Within PET-OMAD-S (machine-learned potential), A15 PtV3 (remark: without LO-TO splitting) is found to have a highest phonon wavenumber at q = 0 (without LO–TO splitting) of 297 cm⁻¹.

VTaN2 (space group P-6m2, no. 187) was studied in PBE (remark: without LO-TO splitting), where its highest phonon wavenumber at q = 0 (without LO–TO splitting) equals 661 cm⁻¹.

Within MACE-MPA-0 (machine-learned potential), vacancy-ordered double perovskite cesium hexaiodotellurate (remark: without LO-TO splitting) is found to have a highest phonon wavenumber at q = 0 (without LO–TO splitting) of 150 cm⁻¹.

MgO (space group Fm-3m) was studied in PBEsol (remark: without LO-TO splitting), where its highest phonon wavenumber at q = 0 (without LO–TO splitting) equals 393 cm⁻¹. When it is measured, the highest zone-centre phonon is 396 cm⁻¹ (rocksalt, single crystal, 300 K, infrared spectroscopic ellipsometry).

Within PBEsol, tetragonal diplatinum silicide (at a pressure of 1.5 GPa) (remark: without LO-TO splitting) is found to have a highest phonon wavenumber at q = 0 (without LO–TO splitting) of 346 cm⁻¹.

Within PBEsol, Al3PSb2 (space group I-4m2, no. 119) (remark: without LO-TO splitting) is found to have a highest phonon wavenumber at q = 0 (without LO–TO splitting) of 380 cm⁻¹.

Within PBEsol, sodium yttrium sulfide (NaYS2) (space group R-3m, no. 166) (at a pressure of 0.5 GPa) (remark: without LO-TO splitting) is found to have a highest phonon wavenumber at q = 0 (without LO–TO splitting) of 274 cm⁻¹. Experiment gives NaYS2 (R-3m) at ambient pressure a highest zone-centre phonon of 279 cm⁻¹ (powder, Raman).

Al2GaScN4 (space group P-42m, no. 111) (+3.6% (001) biaxial strain) was studied in PBE (remark: without LO-TO splitting), where its highest phonon wavenumber at q = 0 (without LO–TO splitting) equals 676 cm⁻¹.

Within PBEsol, SnSi3 (space group R3m, no. 160) (remark: without LO-TO splitting) is found to have a highest phonon wavenumber at q = 0 (without LO–TO splitting) of 464 cm⁻¹.

Within r2SCAN, PdCu2Sn (space group P-6m2) (remark: without LO-TO splitting) is found to have a highest phonon wavenumber at q = 0 (without LO–TO splitting) of 272 cm⁻¹.

Within EAM (force field), AgMo3 (space group Pm-3m, no. 221) (remark: without LO-TO splitting) is found to have a highest phonon wavenumber at q = 0 (without LO–TO splitting) of 204 cm⁻¹.

NbTa2C3 (space group I4/mmm, no. 139) was studied in PBEsol (remark: without LO-TO splitting), where its highest phonon wavenumber at q = 0 (without LO–TO splitting) equals 644 cm⁻¹.

HgMgS2 (space group P-4m2, no. 115) was studied in PBE+D3 (remark: without LO-TO splitting), where its highest phonon wavenumber at q = 0 (without LO–TO splitting) equals 371 cm⁻¹.

Within PET-OMAD-S (machine-learned potential), B2 CdLa (remark: without LO-TO splitting) is found to have a highest phonon wavenumber at q = 0 (without LO–TO splitting) of 99 cm⁻¹.

Within Stillinger-Weber (force field), zinc telluride (ZnTe) (+0.8% (001) biaxial strain) (remark: without LO-TO splitting) is found to have a highest phonon wavenumber at q = 0 (without LO–TO splitting) of 279 cm⁻¹. In experiments on unstrained ZnTe (zinc blende, F-43m), the highest zone-centre phonon is 177 cm⁻¹ (single crystal, 300 K, off-resonance Raman).

B2 AlIr was studied in PBEsol (remark: without LO-TO splitting), where its highest phonon wavenumber at q = 0 (without LO–TO splitting) equals 294 cm⁻¹.

AlBP2 (space group P-4m2, no. 115) (-0.75% (110) biaxial strain) was studied in PBE (remark: without LO-TO splitting), where its highest phonon wavenumber at q = 0 (without LO–TO splitting) equals 661 cm⁻¹.

heazlewoodite-type trinickel diselenide was studied in PET-OMAD-S (machine-learned potential) (remark: without LO-TO splitting), where its highest phonon wavenumber at q = 0 (without LO–TO splitting) equals 280 cm⁻¹.

AlInN2 (space group P3m1, no. 156) was studied in PET-OMAD-S (machine-learned potential) (remark: without LO-TO splitting), where its highest phonon wavenumber at q = 0 (without LO–TO splitting) equals 702 cm⁻¹.

ZnMgO2 (space group P-6m2, no. 187) (uniaxially strained by +2% along [1-100]) was studied in PET-OMat-S (machine-learned potential) (remark: without LO-TO splitting), where its highest phonon wavenumber at q = 0 (without LO–TO splitting) equals 477 cm⁻¹.

PbY3C (space group Pm-3m, no. 221) was studied in LDA (remark: without LO-TO splitting), where its highest phonon wavenumber at q = 0 (without LO–TO splitting) equals 422 cm⁻¹.

AlB2-type hafnium diboride (space group P6/mmm, no. 191) was studied in PBEsol (remark: without LO-TO splitting), where its highest phonon wavenumber at q = 0 (without LO–TO splitting) equals 825 cm⁻¹.

Within PBEsol, iridium trifluoride (IrF3) (space group R-3c, no. 167) (remark: without LO-TO splitting) is found to have a highest phonon wavenumber at q = 0 (without LO–TO splitting) of 572 cm⁻¹.

Within PBEsol, Ga3Sb2As (space group I-4m2, no. 119) (remark: without LO-TO splitting) is found to have a highest phonon wavenumber at q = 0 (without LO–TO splitting) of 237 cm⁻¹.

Within PBEsol, yttrium platinum antimonide (YPtSb) (space group F-43m, no. 216) (at a pressure of 1.5 GPa) (remark: without LO-TO splitting) is found to have a highest phonon wavenumber at q = 0 (without LO–TO splitting) of 190 cm⁻¹.

Al2NiRh (space group P4/mmm, no. 123) was studied in PBEsol (remark: without LO-TO splitting), where its highest phonon wavenumber at q = 0 (without LO–TO splitting) equals 402 cm⁻¹.

AlScN2 (space group P-4m2, no. 115) (keeping the GaAlN2 lattice) was studied in PBEsol (remark: without LO-TO splitting), where its highest phonon wavenumber at q = 0 (without LO–TO splitting) equals 738 cm⁻¹.

Within r2SCAN, hcp cadmium metal (space group P6_3/mmc, no. 194) (remark: without LO-TO splitting) is found to have a highest phonon wavenumber at q = 0 (without LO–TO splitting) of 84 cm⁻¹.

Cu2SnSb (space group P-6m2, no. 187) was studied in PBEsol (remark: without LO-TO splitting), where its highest phonon wavenumber at q = 0 (without LO–TO splitting) equals 229 cm⁻¹.

rubidium fluorosilicate (Rb2SiF6) (space group Fm-3m, no. 225) was studied in PBEsol (remark: without LO-TO splitting), where its highest phonon wavenumber at q = 0 (without LO–TO splitting) equals 716 cm⁻¹. In the lab, it shows a highest zone-centre phonon of 732 cm⁻¹ (powder, infrared absorption in Nujol mull).

Cu2TaZr (space group P-6m2, no. 187) was studied in PET-OMAD-S (machine-learned potential) (remark: without LO-TO splitting), where its highest phonon wavenumber at q = 0 (without LO–TO splitting) equals 212 cm⁻¹.

Within r2SCAN, Mo3WN4 (space group P-6m2, no. 187) (remark: without LO-TO splitting) is found to have a highest phonon wavenumber at q = 0 (without LO–TO splitting) of 630 cm⁻¹.